## Al3InN2P2 [#35]
HSEsol results
theoretical bandgap energy: 0.00 eV

## HfZrCo2Zn2 [Amm2]
r2SCAN meta-GGA results
theoretical bandgap energy: 0.00 eV

## natrochalcite-type RbH3Cu2S2O10
PBEsol+SOC results
remark: not the ground state
largest local magnetic moment (spin contribution): 0.633 Bohr magnetons
highest atom-resolved orbital moment mL in absolute value: 0.073 Bohr magnetons

## calcium thioaluminate [#97], +0.8% uniaxial deformation along [100]
evGW0@r2SCAN results
theoretical lowest direct bandgap: 5.595 eV
experimental value: unstrained CaAl2S4 (Fddd): band gap = 4.83 eV (single crystal, 13 K, optical absorption)

## intermetallic TiCo4Pt [#216]
DFT-LDA results
incompressibility: 232 GPa

## strontium bromide [#166]
rev-vdW-DF2 results
electron effective mass m*: 0.33 m₀

## Y2Co2CPb2 [#12]
DFT (PBEsol) results
average nearest-neighbor distance at the 3-coordinate Pb site: 2.623 Å

## SiGe [I-4]
DFT (PBEsol) results
incompressibility: 82 GPa

## HfV2WO10 [P4], at 10 GPa
DFT-LDA results
remark: doubtful
electron effective mass m*: 1.35 m₀

## GeI3 [#148], P = 4 GPa
HSE06+D3 results
unit-cell parameter a: 6.769 Å
c-axis length: 20.69 Å
calculated density: 5.502 g/cm3
⟨dNN⟩: 2.463 Å
shortest bond length from I to its first coordination sphere: 2.487 Å
distance from iodine to the furthest atom in its first coordination sphere: 2.487 Å

## SnPb2SrTe3S [#6], under uniaxial strain of +2% in the [100] direction, other dimensions fixed
HSE06 hybrid DFT results
theoretical bandgap energy: 1.18 eV

## intermetallic Co3Cd2 [#123]
DFT (PBEsol) results
average DOS within approximately ±0.2 eV of the Fermi level: 1.621 states/eV per atom
spin polarization near EF: -79.46 %
largest local magnetic moment (spin contribution): 1.799 Bohr magnetons